According to LDA, the (110) surface of orthorhombic tridymite (silica) (C222_1) (4.4 Å film) has a calculated smallest direct gap of 5.476 eV. Measurements on bulk SiO2 (P42/mnm) find an optical gap of 8.75 eV (single crystal, 290 K, optical absorption threshold). According to PBEsol, a nanosheet of Si2Ge2H (with Br for the outermost H) has a calculated smallest direct gap of 0.420 eV. At the PBE level, the (001) surface of rock-salt silver chloride (10.9 Å film) shows a calculated smallest direct gap of 2.263 eV. Experimentally, bulk AgCl (Fm-3m) has a smallest direct gap of 5.15 eV. At the revPBE level, the (100) surface of zirconium titanate (C2/m) (12.1 Å film) shows a calculated smallest direct gap of 3.063 eV. In experiments on bulk ZrTiO4 (alloy, Pbcn), the band gap is 3.65 eV (diffuse reflectance at room temperature). At the HSEsol level, the (10-10) surface of MgZnSe2 (R-3m) (4.4 Å film) shows a calculated smallest direct gap of 0.954 eV. At the PBE+D3(BJ) level, a nanosheet of TlGaSeTe (P3m1) (1 layer) shows a calculated smallest direct gap of 1.355 eV. According to HSE06@PBE, Ga2TeSe (R3m) (remark: doubtful: the step to a band edge, which was taken from another method's bands, may not hold here) has a calculated smallest direct gap of 0.642 eV. As measured, GaTe0.5Se0.5 (alloy, monoclinic, C2/m) has a band gap of 1.8 eV (nanostructure, photoluminescence). At the HSE06 level, Sc3GaN4 (I4/mmm) shows a calculated smallest direct gap of 1.657 eV. According to HSE06, the (010) surface of Sn4GeS3Te2 (R3m) (8.3 Å film) has a calculated smallest direct gap of 1.352 eV. According to PBEsol, the (11-20) surface of MgIn2TiN4 (P-6m2) (3.5 Å film) has a calculated smallest direct gap of 0.699 eV. According to PBE+U+D3, the (100) surface of LaCuOSe (P4/nmm) (4.0 Å film) has a calculated smallest direct gap of 1.585 eV. Experiment gives bulk LaCuOSe (P4/nmm) a band gap of 2.8 eV (powder, diffuse reflectance absorption edge). At the HSE06@PBE level, the (110) surface of zinc-blende aluminum arsenide (F-43m) (14.2 Å film) shows a calculated smallest direct gap of 2.116 eV. Experimentally, bulk AlAs (zincblende, F-43m) has a smallest direct gap of 3.02 eV (300 K). At the HSE06@PBE level, a nanosheet of SnGeSeTe (P2_1/m) (2 layers) shows a calculated smallest direct gap of 1.383 eV. At the HSEsol level, BiSb3Te6 (Pm) shows a calculated smallest direct gap of 0.195 eV. When BiSb3Te6 (alloy, R-3m) is measured, the band gap is 0.17 eV (FTIR absorption edge). At the HSE06@PBE level, HgZn5Te6 (Cm) shows a calculated smallest direct gap of 1.645 eV. According to PBEsol, the (11-20) surface of GeSi3 (P3m1) (5.8 Å film, hydrogen-capped) has a calculated smallest direct gap of 2.381 eV. According to LDA, the (11-20) surface of Cd5S3Se2 (R3m) (8.4 Å film) has a calculated smallest direct gap of 1.437 eV. According to HSE06, a slab cut parallel to the (010) plane of SrCaH4 (about 14 Å thick (on the ordered crystal's own axes), with Cl for the outermost H) has a calculated smallest direct gap of 4.382 eV. According to LDA, PbHgS2 (R3m) has a calculated smallest direct gap of 0.644 eV. According to r2SCAN, the (110) surface of gray tin (tin) (14.1 Å film, hydrogen-capped) has a calculated smallest direct gap of 0.175 eV. As measured, bulk Sn (Fd-3m) has a band gap of 0 eV (at an unstated temperature). According to r2SCAN, a sheet of PbCdTe2 (R3m) (2 layers) has a calculated smallest direct gap of 1.136 eV. According to HSE06@PBE, a sheet of In2SeS (Pm) (1 layer) has a calculated smallest direct gap of 2.549 eV. According to GLLB-SC, PbSi2C3 (Imm2) has a calculated smallest direct gap of 1.584 eV. According to r²SCAN+D3(BJ), In2GaP3 (I-4m2) has a calculated smallest direct gap of 1.291 eV. At the HSE03 level, the (10-10) surface of WZ indium arsenide (14.9 Å film) shows a calculated smallest direct gap of 0.923 eV. When InAs (wurtzite, P63mc) is measured, the band gap is 0.48 eV (nanostructure, 10 K, polarized photocurrent spectroscopy). According to HSEsol, a sheet of 2H-SnS2 (P-3m1) (2 layers) has a calculated smallest direct gap of 2.523 eV. Experiment gives bulk SnS2 (CdI2 type, P-3m1) a smallest direct gap of 2.88 eV (single crystal, forbidden direct transitions, optical absorption). According to PBE, the (100) surface of TaPtSi2 (Pmn2_1) (7.0 Å film) (remark: doubtful: the gap is so narrow that the bands may be crossed or inverted) has a calculated smallest direct gap of 0.091 eV. At the HSE06@PBE level, the (110) surface of zinc-blende MgSe (F-43m) (4.2 Å film) shows a calculated smallest direct gap of 4.101 eV. In experiments on bulk MgSe (zincblende, F-43m), the band gap is 4.0 eV. At the RPBE level, the (100) surface of GeSiO4 (Cmmm) (15.3 Å film) shows a calculated smallest direct gap of 2.577 eV. According to HSE06@PBE, the (001) surface of Al4GeO8 (C2/m) (22.8 Å film) has a calculated smallest direct gap of 3.694 eV. According to HSE06, the (10-10) surface of wurtzite indium nitride (12.2 Å film) has a calculated smallest direct gap of 0.933 eV. Measurements on bulk InN (P63mc) find a band gap of 0.7 eV (photoluminescence). According to PBE+D3(BJ), the (100) surface of In3Al2As2Sb3 (Imm2) (8.9 Å film) has a calculated smallest direct gap of 0.738 eV.